At the DFT (PBEsol) level, Pt2Co8WMo (P-4m2) ((1+1) SL) shows a volume per atom of 11.6 Å^3/atom.

According to DFT (PBEsol), AgYTe2 (P-3m1) has a Hill shear modulus of 22.80 GPa, a polycrystalline Young's modulus (Hill) of 60.47 GPa, a second-order elastic constant C11 of 86.32 GPa, a second-order elastic constant C12 of 41.12 GPa, a second-order elastic constant C13 of 42.48 GPa and a second-order elastic constant C33 of 97.80 GPa.

According to DFT-LDA, Al3Ni2CoPt2 (R3m) has a DOS near EF (about ±0.4 eV) of 0.899 states/eV per atom, a spin polarization near the Fermi level of -42.28 % and a largest atomic spin magnetic moment of 1.207 μ_B.

At the r2SCAN meta-GGA level, CdZr3 (Pm-3n) shows a calculated band-gap energy of 0.00 eV.

At the DFT (PBEsol) level, CdAs2 (cadmium diarsenide) (I4_122) shows a unit-cell edge length a of 7.960 Å, a cell length c of 4.672 Å, a density ρ of 5.885 g/cm3, a nearest-neighbor distance averaged over all atoms of 2.533 Å and an avg. distance from Cd to its 4 NNs of 2.692 Å. As measured, it has a = 7.95, c = 4.68 Å (tetragonal) and a density of 5.88 g/cm³ (tetragonal).

According to r2SCAN meta-GGA, Pb2SeS (P4/mmm) (3 + 3 superlattice) has a volume per atom of 28.1 Å^3/atom.

According to r2SCAN meta-GGA, In2GaAlSb2As2 (Cm) (4 + 4 superlattice) has an avg. distance from Sb to its 4 NNs of 2.725 Å and an avg. distance from As to its 4 NNs of 2.588 Å.

At the r2SCAN meta-GGA level, Mo (Im-3m) shows a volume per atom of 15.6 Å^3/atom. Experimentally, it has a volume of 15.57 Å³/atom (diffraction).

According to DFT (PBEsol), K2Tl2SeS (P2_1/c) ((2+2) SL) has a harmonic average of the effective mass of holes over crystal directions of 1.962 m_0.

At the HSE06 hybrid DFT level, TaTi (P-6m2) (1 + 1 superlattice) shows a DOS near EF (about ±0.4 eV) of 1.019 states/eV per atom.

According to HSE06 hybrid DFT, MoWCoNi (P4/mmm) (2 + 2 superlattice) has a calculated band-gap energy of 0.00 eV.

According to PBEsol+DMFT, NbSe2H (R3m) has a max. long-lived d moment (PM state) of 0.000 μ_B and a max. instantaneous d moment of 1.664 μ_B.

According to HSE12s, CsKRuI6 (F-43m) (1 + 1 superlattice) (remark: doubtful: the run may have ended in a false, metastable or unconverged electronic or spin state) has a largest atomic spin magnetic moment of 1.591 μ_B.

At the r2SCAN meta-GGA level, W2ZrHfSi2 (Fmm2) shows a DOS near EF (about ±0.4 eV) of 0.633 states/eV per atom.

At the MACE-MPA-0 (machine-learned potential) level, Cr4TaHf (F-43m) shows a heat of formation of -0.12 eV/atom.

According to r2SCAN+SOC, CuIrTi2Zr2 (P4/mmm) ((1+1) SL) has a DOS near EF (about ±0.4 eV) of 0.618 states/eV per atom.

According to DFT (PBEsol), Ti2Pd2SiGe (Pmc21) (4 + 4 superlattice) has a volume per atom of 14.8 Å^3/atom.

At the MACE-MPA-0 (machine-learned potential) level, rock-salt indium phosphide (Fm-3m) shows a polycrystalline longitudinal elastic wave velocity vl of 4.763 km s⁻¹, a polycrystalline transverse sound velocity of 2.526 km s⁻¹ and a Debye temperature from elastic constants of 304.2 K. Experimentally, InP (F-43m) has a Debye temperature of 321 K. Experimentally, InP (zincblende, F-43m) has a longitudinal speed of sound of 5.13 km/s (300 K) and a transverse speed of sound of 3.103 km/s (300 K, one of two shear modes).

At the r2SCAN meta-GGA level, GaNi4Sr2Ge (Pmm2) ((1+1) SL) (remark: doubtful: the average over energy may be far from the value at the Fermi level itself, and can even change the other way) shows a DOS near EF (about ±0.4 eV) of 0.453 states/eV per atom.

At the r2SCAN+D3(BJ) level, AcHFI (R3m) shows a heat of formation of -2.47 eV/atom.

At the DFT (PBEsol) level, GaZnPd4Zr2 (P-6m2) ((2+2) SL) shows a volume per atom of 16.7 Å^3/atom.

According to TPSS, hexagonal lanthanum oxide (remark: doubtful) has a harmonic average of the effective mass of holes over crystal directions of 1.963 m_0.

At the SOGGA level, MnP-type palladium monosilicide shows a heat of formation of -0.68 eV/atom. Measurements on PdSi (Pnma) find a formation enthalpy of -57.8 kJ/mol, or -0.3 eV/atom.

According to r2SCAN meta-GGA, CsCl-type RhHf has a volume per atom of 17.1 Å^3/atom. In the lab, it shows a volume of 16.80 Å³/atom (diffraction).

At the r2SCAN meta-GGA level, PdCoHf2 (Amm2) shows a volume per atom of 17.0 Å^3/atom.

At the PET-MAD-S 1.6 (machine-learned potential) level, PtTi3 (Pm-3m) shows a volume per atom of 16.1 Å^3/atom. When PtTi3 (Pm-3n) is measured, the volume is 15.91 Å³/atom (diffraction).

At the MACE-MPA-0 (machine-learned potential) level, CrRu2Ga2 (I4/mmm) shows a volume per atom of 13.9 Å^3/atom.

According to SevenNet-0 (machine-learned potential), AgCuCo4 (P4/mmm) ((1+1) SL) (remark: doubtful: it relaxed to a cell whose proportions differ from the given one's by over 8%) has a volume per atom of 12.2 Å^3/atom.

At the SCAN+rVV10 level, GaAlTa6 (Amm2) ((1+1) SL) (remark: doubtful: it includes the strain energy of another functional's geometry) shows a heat of formation of -0.17 eV/atom.

According to r2SCAN meta-GGA, CuNiLaNaAs2 (P3m1) ((1+1) SL) has a volume per atom of 20.4 Å^3/atom.

According to SCAN, L21 TiFe2Ge (remark: doubtful: it includes the strain energy of another functional's geometry) has a heat of formation of -0.45 eV/atom.

At the DFT (PBEsol) level, Ni2AuCuCo (Pmn2_1) ((2+2) SL) shows an avg. distance from Cu to its 12 NNs of 2.573 Å.